{"formula": "Ca2SeTe", "sg": "R-3m", "xc": "LDA", "calculated band gap [eV]": 1.22}
{"formula": "Li2TlAlSe2S2", "sg": "C2", "xc": "GGA-PBEsol", "calculated band gap [eV]": 1.09}
{"formula": "LaHI2", "sg": "R3m", "xc": "HSE06+D3", "volume [Å³ per atom]": 30.5}
{"formula": "Hf₂TeSe₄S₂", "sg": "C2, monoclinic", "xc": "r²SCAN", "remark": "doubtful: it includes the strain energy of another functional's geometry", "energy of formation [eV per atom]": -1.08}
{"formula": "hcp Fe", "xc": "PET-OMAD-S (machine-learned potential)", "shear modulus (Hill average) [GPa]": 175.6, "Young's modulus (Hill average) [GPa]": 442.4, "elastic constant C11 [GPa]": 555.7, "elastic constant C12 [GPa]": 183.9, "elastic constant C13 [GPa]": 173.1, "elastic constant C33 [GPa]": 588.4, "experiment": "Fe (Im-3m): shear modulus 78 GPa (polycrystal, 300 K), Young's modulus 197 GPa (refined iron)"}
{"formula": "Nb₄W₃Al", "sg": "Pmmm, orthorhombic", "xc": "WC", "density of states within about 0.2 eV of the Fermi level [states/eV per atom]": 0.561}
{"formula": "Bi2S2Se", "sg": "R-3m", "xc": "HSE06+D3", "density [g/cm³]": 6.805, "mean distance to the nearest neighbour [Å]": 2.787, "lattice constant a [Å]": 4.054, "lattice constant c [Å]": 28.86, "mean distance from the Bi site to its 6 nearest neighbours [Å]": 2.889}
{"formula": "CrPdFe₄", "sg": "F4̄3m, cubic", "xc": "r²SCAN", "energy of formation [eV per atom]": 0.24}
{"formula": "Mg₃Pt₂Au", "sg": "P4/mmm, tetragonal", "case": "-1.5% biaxial strain in the (110) plane", "xc": "AM05", "calculated band gap [eV]": 0.00}
{"formula": "HfTiC", "sg": "Fmmm, orthorhombic", "xc": "HSE", "remark": "without LO-TO splitting", "top optical phonon [cm⁻¹]": 561}
{"formula": "BeCdZn₂S₄", "sg": "R3m, rhombohedral", "case": "-1.5% biaxial strain in the (0001) plane", "xc": "HSE", "calculated band gap [eV]": 2.77}
{"formula": "InAlGa₂O₆", "sg": "Cm, monoclinic", "xc": "GW (G0W0 from HSE06)", "calculated band gap [eV]": 5.00}
{"formula": "Ta2NbV2", "sg": "Amm2", "xc": "r²SCAN", "calculated band gap [eV]": 0.00}
{"formula": "Al₂Tl₂SSe₃", "sg": "P3m1, trigonal", "xc": "GGA-PBEsol", "volume [Å³ per atom]": 22.4}
{"formula": "TlHfS₂Cl", "sg": "P2₁/m, monoclinic", "case": "-3% uniaxial strain along [010]", "xc": "r²SCAN", "longest distance from S to its first shell of neighbours [Å]": 2.600, "mean transverse strain [%]": 0.736}
{"formula": "AuGeAs₂", "sg": "C2/m, monoclinic", "case": "+2% biaxial strain in the (100) plane", "xc": "LDA", "density of states within about 0.2 eV of the Fermi level [states/eV per atom]": 0.320, "mean Fermi velocity [10⁵ m/s]": 8.837}
{"formula": "BaMgCu", "sg": "P6̄m2, hexagonal", "xc": "BLYP", "remark": "without LO-TO splitting", "top optical phonon [cm⁻¹]": 205}
{"formula": "CaMg2CdO4", "sg": "Cmmm", "case": "-1.5% biaxial strain in the (001) plane", "xc": "GGA-PBEsol", "remark": "without LO-TO splitting", "top optical phonon [cm⁻¹]": 580}
{"formula": "Mg₂CuSn", "sg": "P4/mmm, tetragonal", "xc": "vdW-DF3-opt2", "remark": "doubtful", "density of states within about 0.2 eV of the Fermi level [states/eV per atom]": 0.343, "mean Fermi velocity [10⁵ m/s]": 10.01}
{"formula": "TeO₂", "sg": "Fdd2, orthorhombic", "case": "at 15 GPa", "xc": "PET-OMAD-S (machine-learned potential)", "remark": "doubtful: it relaxed to a cell whose proportions differ from the given one's by over 8%", "volume [Å³ per atom]": 12.3, "experiment": "TeO2 (P41212) at ambient pressure: volume 14.70 Å³/atom (diffraction)"}
{"formula": "W₃Cu₂Al₃", "sg": "P3m1, trigonal", "xc": "EAM (force field)", "volume [Å³ per atom]": 16.9}
{"formula": "HfMoS₃Te", "sg": "P3m1, trigonal", "case": "on the lattice of TiMoS3Te", "xc": "rVV10", "lowest optical phonon at the zone centre (negative if imaginary) [cm⁻¹]": 25.90}
{"formula": "Li₄ZnN₂", "sg": "R3̄m, rhombohedral", "xc": "HSE", "calculated smallest direct gap [eV]": 3.099}
{"formula": "Bi₂O₂Te", "sg": "I4/mmm, tetragonal", "xc": "PBEsol+D3", "density of states within about 0.2 eV of the Fermi level [states/eV per atom]": 0.068}
{"formula": "YMoB₄", "sg": "P6/mmm, hexagonal", "xc": "LDA", "volume [Å³ per atom]": 9.6, "experiment": "YMoB4 (Pbam): volume 10.51 Å³/atom (diffraction)"}
{"formula": "TiNb2Pt", "sg": "Ama2", "xc": "r²SCAN", "lattice constant a [Å]": 5.136, "lattice constant b [Å]": 7.244, "lattice constant c [Å]": 7.223, "density [g/cm³]": 10.60, "mean distance to the nearest neighbour [Å]": 2.626}
{"formula": "ErLuV2O8", "sg": "I-4", "xc": "HSE", "mean electron mass [electron masses]": 2.18}
{"formula": "ZnGa₂SnAs₄", "sg": "I4̄2m, tetragonal", "xc": "PET-MAD-S 1.6 (machine-learned potential)", "lowest optical phonon at the zone centre (negative if imaginary) [cm⁻¹]": 76.84, "mean lattice thermal conductivity at 300 K [W/(m K)]": 21.39, "lattice thermal conductivity across the c axis at 300 K [W/(m K)]": 21.72, "lattice thermal conductivity along the c axis at 300 K [W/(m K)]": 20.73, "mean lattice thermal conductivity at 300 K with a single isotope of each element [W/(m K)]": 22.04}
{"formula": "Si₇C", "sg": "P4̄m2, tetragonal", "xc": "GGA-PBEsol", "volume [Å³ per atom]": 17.3}
{"formula": "NaTbO₂", "sg": "I4₁/amd, tetragonal", "case": "+1% biaxial strain in the (001) plane", "xc": "r²SCAN", "largest spin moment on one atom [μB]": 5.882, "energy relative to the unstrained cell [meV/atom]": 2.036, "mean in-plane stress, positive in tension [GPa]": 2.345}
{"formula": "ZrMoN", "sg": "Pmn2₁, orthorhombic", "xc": "HSE", "volume [Å³ per atom]": 13.5}
{"formula": "Al₅P₂As₂Bi", "sg": "R3m, rhombohedral", "xc": "PET-OMAD-S (machine-learned potential)", "remark": "without LO-TO splitting", "top optical phonon [cm⁻¹]": 432}